Compound, Space group, System, experiment, Method, Cell volume per atom [Å^3/atom]
pyrite-type HAlO2, -, +1.6% uniaxial strain along [001], unstrained HAlO2 (Pnma): volume = 7.38 Å³/atom (diffraction), PBEsol, 6.8
Ba2H3NO6, P-62m, +3.6% biaxial strain in the (0001) plane, "unstrained Ba2H3NO6 (P-62m): volume = 13.09 Å³/atom (150 K, diffraction)", PBEsol, 13.5
Co4GeSi3, R3, at 6 GPa, -, PBE, 11.0
SnCr3As7, P-1, -, -, PBE, 21.9